CeIr2Sn2 (P4/nmm): calculated and measured properties

Lattice constant c. In the lab it is 10.044 Å (polycrystal). Calculations give 10.88 Å with DFT-PBEsol.

Lattice constant a. In the lab it is 4.499 Å (diffraction). Calculations give 4.389 Å with DFT-PBEsol.

Volume. In the lab it is 20.33 Å³/atom (diffraction). Calculations give 21.6 Å³/atom with DFT-r2SCAN, 20.96 Å³/atom with DFT-PBEsol, 21.8 Å³/atom with SevenNet-0 (machine-learned potential) and 21.81 Å³/atom with PET-OMat-S (machine-learned potential).